Simulation summary

With HSE06, we obtain for ordered Zr₂Se₀.₅S₀.₅ (C2/m, No. 12) a theoretical E_gap of 0.00 eV.
With HSE06, we obtain for Zr₄CN₂ (I4/mmm, No. 139) a theoretical E_gap of 0.00 eV.
With HSE06, we obtain for YSc₂InN₄ (I-4m2, No. 119) (-1.6% (001) biaxial strain) a theoretical E_gap of 1.73 eV.
Calculations on monoclinic copper germanium sulfide (+1.6% uniaxial deformation along [001], cell otherwise fixed) with HISS yield a theoretical E_gap of 1.92 eV. As measured, unstrained Cu2GeS3 (Cc) has a band gap of 1.65 eV (powder, 295 K, quantum-efficiency edge).
With LDA, we obtain for D1a WNi₄ (+2.4% axial strain in the [110] direction) a theoretical E_gap of 0.00 eV.
With PBEsol+DMFT, we obtain for Ca₂RuNiGe₂ (P-4m2, No. 115) a theoretical E_gap of 0.00 eV.
With AM05, we obtain for half-Heusler TiPtGe (F-43m, No. 216) (-1.6% (001) biaxial strain) a theoretical E_gap of 0.81 eV.
Calculations on La₂Cu₂In (Immm, No. 71) with HSE06 yield a theoretical E_gap of 0.00 eV.
With r²SCAN+D3(BJ)-ATM, we obtain for LuInV₂O₈ (I-4m2, No. 119) a theoretical E_gap of 3.12 eV.
With HSE06, we obtain for ordered Cd₀.₃₇₅Hg₀.₂₅Zn₀.₃₇₅S (P3m1, No. 156) ((0001) biaxial strain, ε∥ = -3%, ε⊥ = 0) a theoretical E_gap of 1.63 eV.
Calculations on TiNb₂Mo₃ (P4/mmm, No. 123) with r²SCAN yield a theoretical E_gap of 0.00 eV.
Calculations on Na2TaBiO6 (R3) (-1.6% biaxial strain in the (10-10) plane) with r²SCAN yield a theoretical E_gap of 1.87 eV.
Calculations on GaAlNP (Pmc2₁, No. 26) (pressure: 9 GPa) with BLYP+D3(BJ) yield a theoretical E_gap of 0.44 eV.
Calculations on CsN₂ (I4/mmm, No. 139) (keeping the CsO₂ lattice) with rev-vdW-DF2 yield a theoretical E_gap of 0.00 eV.
Calculations on Ru₂Al₃ (P-3m1, No. 164) with HSE06 yield a theoretical E_gap of 0.00 eV.
Calculations on CaMgRh₂N₂ (Fmmm, No. 69) with HSE06 yield a theoretical E_gap of 0.00 eV.
With r²SCAN, we obtain for ordered Ba₀.₂₅Ca₀.₇₅Te (Pm-3m, No. 221) a theoretical E_gap of 1.94 eV.
With HSE06, we obtain for ordered Mg₀.₇₅Zn₀.₂₅O (Pm-3m, No. 221) a theoretical E_gap of 4.18 eV.
With WC, we obtain for Ga₃BP₄ (R3m, No. 160) (+2% axial strain in the [0001] direction) a theoretical E_gap of 0.81 eV.
Calculations on BiTeF (P6₃mc, No. 186) (-2% (0001) biaxial strain) with HSE06 yield a theoretical E_gap of 2.16 eV.
With HSE06, we obtain for tin disulfide (P2₁, No. 4) a theoretical E_gap of 2.63 eV. As measured, SnS2 (P-3m1) has a band gap of 2.22 eV (single crystal, n-type, grown by chlorine vapor transport).
Calculations on Ti₂S (P6₃/mmc, No. 194) (keeping the Zr₂S lattice) with HSE06 yield a theoretical E_gap of 0.00 eV. As measured, unstrained Ti2S (Pnnm) has a band gap of 0 eV (metallic, no gap).
Calculations on stannite Cu₂HgGeS₄ (I-42m, No. 121) (-1% (110) biaxial strain) with r²SCAN yield a theoretical E_gap of 0.31 eV. When unstrained Cu2HgGeS4 (high-temperature orthorhombic, Pmn21) is measured, the band gap is 1.6 eV.
With GGA-PBEsol, we obtain for NaAlSe2 (C2/c) (+1.6% biaxial strain in the (001) plane, other dimensions held) a theoretical E_gap of 2.44 eV.
Calculations on hexagonal titanium diboride (-2.25% axial strain in the [11-20] direction) with HSE06 yield a theoretical E_gap of 0.00 eV. As measured, unstrained TiB2 (P6/mmm) has a band gap of 0 eV (a metal, no gap).
Calculations on ordered Ga₀.₇₅Al₀.₂₅P₀.₂₅As₀.₇₅ (P3m1, No. 156) (+2% (0001) biaxial strain) with AM05 yield a theoretical E_gap of 0.59 eV.
Calculations on Ag2CuSn (P2/m) (on the lattice of Ag2CuAl) with GGA-PBEsol yield a theoretical E_gap of 0.00 eV.
Calculations on ordered Al₀.₅In₀.₅P₀.₇₅As₀.₂₅ (P3m1, No. 156) with HSEsol yield a theoretical E_gap of 2.07 eV.
With r²SCAN, we obtain for VCrTi₂Ta₂C₆ (C2, No. 5) (remark: doubtful) a theoretical E_gap of 0.00 eV.
Calculations on ordered PbCdS₁.₅Se₀.₅ (R-3m, No. 166) ([1-100], [0001] shear strain component = +3.6%) with HSE06 yield a theoretical E_gap of 1.17 eV.
Calculations on L12 CoPt₃ ([110], [001] shear strain component = +3.6%) with GAM yield a theoretical E_gap of 0.00 eV.
Calculations on Pt₂B (P6₃/mmc, No. 194) ([0001], [11-20] shear strain component = +3.38%) with HSE06 yield a theoretical E_gap of 0.00 eV.